DFT results

BiSe2 in C2/m, monoclinic
functional: PBE+D3(BJ)
heat of formation: -0.3 eV/atom

Li2SrTaNbO7 in P4/nmm
functional: MACE-MPA-0 (machine-learned potential)
arithmetic mean of the Voigt and Reuss shear moduli: 70.30 GPa
VRH Young's modulus: 176.4 GPa
highest phonon frequency at q = 0 for the cell used in the calculation: 776.2 cm^-1
configurational energy (P4/mmm ordering taken as zero): 0.418 meV atom⁻¹

GaInO3 in R32, rhombohedral, uniaxial [0001] strain of -1.5%
functional: r2SCAN
electron effective mass m*: 0.21 m0

TiWCN in R3m, rhombohedral
functional: PW91
elastic constant C13: 191.6 GPa
elastic constant C33: 506.6 GPa
elastic constant C44: 160.3 GPa
Poisson's ratio (Voigt–Reuss–Hill average): 0.263
isotropic aggregate VP: 7.050 km s⁻¹
transverse sound velocity vt of the polycrystalline aggregate: 4.001 km s⁻¹

ZnO in F-43m, +5.4% shear strain between [001] and [110]
functional: PBE+D4+U
mh* (harmonic average over directions): 0.555 m0
strain energy Es: 7.807 meV atom⁻¹
stress in shear: 4.016 GPa
measured: unstrained ZnO (wurtzite, P63mc): hole mass 0.59 m_e (single value)

ordered Si0.5Sn0.5 in Pmm2, orthorhombic
functional: PBEsol
volume per atom: 27 Å³/atom

Nb2ZrC3 in P-3m1, trigonal
functional: PBE
average DOS within approximately ±0.2 eV of the Fermi level: 0.316 states/eV per atom

ReO3 in P6322, +3% biaxial strain in the (0001) plane
functional: r2SCAN
volume per atom: 12 Å³/atom
measured: unstrained ReO3 (Pm-3m): volume 13.02 Å³/atom (diffraction)

Li2TiO3 in C2/c
functional: PBE
remark: doubtful
mh* (harmonic average over directions): 1.131 m0

GeSi2N4 in Pm, monoclinic, biaxially strained by +1% in the (001) plane
functional: PBE
computed minimum direct band gap: 3.370 eV

MnFe2Co2 in Fmmm, orthorhombic
functional: PBEsol
average DOS within approximately ±0.2 eV of the Fermi level: 1.399 states/eV per atom
spin polarization near the Fermi level: -16.77 %
highest spin moment of any atom: 2.340 μB

zinc-blende ZnS, uniaxial [001] strain of +1.6%
functional: PBE
volume per atom: 20 Å³/atom
measured: unstrained ZnS (F-43m): volume 19.09 Å³/atom (diffraction)

HfZrSiTa in Pm, monoclinic
functional: r2SCAN
crystallographic density Dx: 10.36 g/cm³
avg. NN distance rNN: 2.685 Å
lattice constant a: 4.969 Å
unit-cell parameter b: 3.601 Å
c: 8.637 Å
lattice angle β of the conventional cell: 96.72 deg

CaPdBr6 in R-3
functional: PBE
remark: without LO-TO splitting
top zone-centre optical mode: 227 cm^-1

HfTiC2 in P4/mmm
functional: r2SCAN
elastic constant C33: 529.6 GPa
elastic constant C44: 182.8 GPa
Poisson's ratio (Voigt–Reuss–Hill average): 0.198
isotropic aggregate VP: 7.454 km s⁻¹
transverse sound velocity vt of the polycrystalline aggregate: 4.573 km s⁻¹
Debye temperature ΘD from the average sound velocity: 667.5 K

B5AlN4P2 in Cm, monoclinic
functional: LAK
average DOS within approximately ±0.4 eV of the Fermi level: 0.105 states/eV per atom

TiMn2P12 in C2/c, monoclinic
functional: PBE
lattice constant a: 16.04 Å
unit-cell parameter b: 5.799 Å
c: 10.65 Å
lattice angle β of the conventional cell: 115.2 deg

YInGa2O6 in P-3m1, trigonal
functional: HSE06
computed electronic band gap: 3.6 eV

Sc2AlN3 in P-3m1, trigonal
functional: PBEsol
volume per atom: 12 Å³/atom

wurtzite CdS in P63mc, +2.4% biaxial strain in the (0001) plane
functional: PET-MAD-S 1.6+D3(BJ) (machine-learned potential)
strain energy Es: 7.785 meV atom⁻¹
average in-plane stress (σxx + σyy)/2 (tensile > 0): 2.071 GPa

Cs2PtC2 in P-3m1
functional: PBEsol
remark: without LO-TO splitting
top zone-centre optical mode: 1796 cm^-1
measured: highest zone-centre phonon 1835 cm⁻¹ (powder, Raman)

Cu3Au-type Pt3Sn
functional: PBEsol
average DOS within approximately ±0.2 eV of the Fermi level: 0.316 states/eV per atom
average band velocity magnitude at EF: 3.072 10⁵ m/s

ordered Pt3Sb0.5As0.5 in I4mm, tetragonal
functional: PET-OMAD-S (machine-learned potential)
heat of formation: -0.1 eV/atom

Co3Ge2 in P-6m2, hexagonal
functional: r2SCAN
remark: doubtful
volume per atom: 13 Å³/atom